{"formula": "Nd2CuO4-type La2PdO4", "case": "using the La2CuO4 cell parameters", "xc": "PBEsol+SOC", "DOS within ~0.2 eV of EF [states/eV per atom]": 0.429}
{"formula": "LiAgSc2S4", "sg": "I-4", "xc": "DFT (r2SCAN)", "hole effective mass mh* harmonically averaged over directions [m_0]": 2.038}
{"formula": "Ra2AsI", "sg": "R-3m", "case": "uniaxial [11-20] strain of -2%", "xc": "PET-MAD-S 1.6 (machine-learned potential)", "volume [Å³ per atom]": 46.9}
{"formula": "N2O", "sg": "Pnma", "xc": "HSE06+D3", "a-axis length [Å]": 6.096, "lattice parameter b [Å]": 5.776, "lattice parameter c [Å]": 5.471, "ρ [g/cm3]": 1.517, "mean nearest-neighbor separation [Å]": 1.145, "minimum distance from O to its nearest neighbors [Å]": 1.187, "experimental value": "N2O (solid, Pa-3): density = 1.605 g/cm³ (78 K)"}
{"formula": "SrMgAg2", "sg": "R-3m", "xc": "BEEF-vdW", "DOS within ~0.2 eV of EF [states/eV per atom]": 0.487, "average vF [10⁵ m/s]": 7.369, "direction-averaged ωp [eV]": 5.764, "in-plane Drude plasma frequency [eV]": 6.389, "Drude ħω_p (c-axis component) [eV]": 4.247, "⟨ρλ⟩ (orientational average) [10⁻¹⁶ Ω m²]": 13.12}
{"formula": "Ti2Al3", "sg": "Fdd2", "xc": "DFT (r2SCAN)", "volume [Å³ per atom]": 16.0}
{"formula": "SrNiF6", "sg": "R-3m", "case": "-1.5% biaxial strain in the (11-20) plane", "xc": "DFT (PBEsol)", "volume [Å³ per atom]": 11.9, "experimental value": "unstrained SrNiF6 (R-3m): volume = 12.02 Å³/atom (diffraction)"}
{"formula": "3R-AgAlO2", "xc": "RPA@r2SCAN", "formation energy from the elements [eV per atom]": -2.21}
{"formula": "La2Ag4ZnIn3", "sg": "Amm2", "case": "under +6.75% shear between [100] and [010]", "xc": "hybrid DFT (HSE06)", "DOS within ~0.2 eV of EF [states/eV per atom]": 0.532, "energy relative to the unstrained structure [meV atom⁻¹]": 11.88, "τ_shear [GPa]": 2.121}
{"formula": "CdMnTe2", "sg": "Pmm2", "xc": "HISS", "remark": "not the ground state", "hole effective mass mh* harmonically averaged over directions [m_0]": 0.257, "highest spin moment of any atom [μ_B]": 4.732}
{"formula": "InLaAg2", "sg": "Fm-3m", "xc": "PET-OMAD-S (machine-learned potential)", "remark": "without LO-TO splitting", "highest-frequency Γ mode without LO–TO splitting [cm^-1]": 130}
{"formula": "KCuTe", "sg": "Cmcm", "xc": "DFT-LDA", "electron effective mass m* [m_0]": 0.49}
{"formula": "hexagonal Pd2Ge", "case": "(0001) in-plane biaxial strain of -3%, no out-of-plane cell relaxation", "xc": "PET-OMat-S (machine-learned potential)", "wavenumber of the lowest-lying optical phonon at the Brillouin zone centre (negative if imaginary) [cm^-1]": 77.40}
{"formula": "YLuZnIn", "sg": "I4/mmm", "xc": "DFT (r2SCAN)", "volume [Å³ per atom]": 23.6}
{"formula": "NiAu2CuSn2", "sg": "Immm", "case": "16 GPa", "xc": "MVS", "DOS within ~0.2 eV of EF [states/eV per atom]": 0.351}
{"formula": "Sn3Ge2Si3", "sg": "P3m1", "xc": "HISS", "DOS within ~0.2 eV of EF [states/eV per atom]": 0.073, "shear modulus (VRH average) [GPa]": 42.38, "VRH-averaged elastic modulus E [GPa]": 105.3, "elastic constant C11 [GPa]": 119.8, "elastic constant C12 [GPa]": 42.11, "elastic constant C13 [GPa]": 31.53}